| formula | symmetry | case | functional | remark | net moment [μB per atom] | experimental value |
|---|---|---|---|---|---|---|
| VInSbF$_{6}$ | P3, No. 143 | under biaxial strain of +2% in the (0001) plane, other dimensions fixed | rVV10 | - | 0.33 | - |
| RuPt$_{3}$Ni$_{2}$ intermetallic | P3m1, No. 156 | - | LAK | - | 0.77 | - |
| Ag$_{2}$CdVS$_{2}$Te$_{2}$ | Fmm2, No. 42 | - | r2SCAN meta-GGA | - | 0.14 | - |
| Sc$_{2}$MnIr$_{2}$Sn intermetallic | P$\bar{3}$m1, No. 164 | - | PBEsol+SOC | - | 0.65 | - |
| Mn2AlB2 MAB phase | Cmmm | - | optB88-vdW+SOC | - | 0.11 | - |
| VPd3 | R-3m | - | AM05 | - | 0.30 | - |
| VTe2 | P-6m2 | - | optB88-vdW+U | - | 0.43 | - |
| calcium nickel oxide (CaNi$_{4}$O$_{8}$) | R$\bar{3}$m, No. 166 | uniaxially strained by -1% along [0001] | rev-vdW-DF2+U | - | 0.15 | - |
| GdCuOSe | P4/nmm, No. 129 | uniaxially strained by +2.25% along [100] | r2SCAN meta-GGA | - | 1.75 | - |
| L12 CrNi$_{3}$ | - | uniaxially strained by -2% along [001] | LAK | - | 1.08 | - |
| YVOSe2 | C2/m | at 10 GPa | DFT (PBEsol) | - | 0.39 | - |
| FeRhNi$_{4}$ intermetallic | Amm2, No. 38 | - | HISS | - | 1.31 | - |
| zinc nickel oxide (Zn$_{5}$NiO$_{6}$) | C2/m, No. 12 | sheared by +4.5% between the [100] and [010] axes | PBEsol+SOC | - | 0.17 | - |
| Co$_{3}$CuAl$_{2}$ intermetallic | P4mm, No. 99 | -3% (001) biaxial strain | HSE06 hybrid DFT | doubtful: the cell isn't fully relaxed | 0.85 | - |
| WCo8 | I4/mmm | - | optB88-vdW | - | 0.94 | - |
| CrRh$_{2}$Sn intermetallic | I4/mmm, No. 139 | uniaxially strained by +1% along [110] | DFT (PBEsol) | - | 0.00 | - |
| Sr3FeNb2O9 | P-3m1 | - | MS0 | - | 0.00 | - |
| Ni5Ag3 | Cmmm | - | AM05 | - | 0.26 | - |
| W3Fe | Fm-3m | - | AM05 | not the ground state | 0.46 | - |
| ZrNiCuZn intermetallic | F$\bar{4}$3m, No. 216 | same cell size and shape as TiNiCuZn | r2SCAN-L | - | 0.00 | - |
| CaCoOS | Cmc2$_{1}$, No. 36 | sheared by +4.5% between the [010] and [100] axes | r2SCAN+rVV10 | - | 0.00 | - |
| manganese iron silicide (MnFe$_{2}$Si) | Fm$\bar{3}$m, No. 225 | uniaxially strained by +1.5% along [001] | AM05 | - | 0.75 | unstrained MnFe2Si (Fm-3m): saturation moment per atom = 0.625 μB (isothermal magnetization at 100 K) |
| L10 NiFe | P4/mmm, No. 123 | - | DFT-LDA | - | 1.44 | Fe0.5Ni0.5 (alloy, Fm-3m): saturation moment per atom = 1.69 μB (experimental value quoted from Swartzendruber et al.) |
| lanthanum cobalt antimonide (LaCo$_{2}$Sb$_{2}$) | Fmmm, No. 69 | - | DFT-LDA | - | 0.32 | - |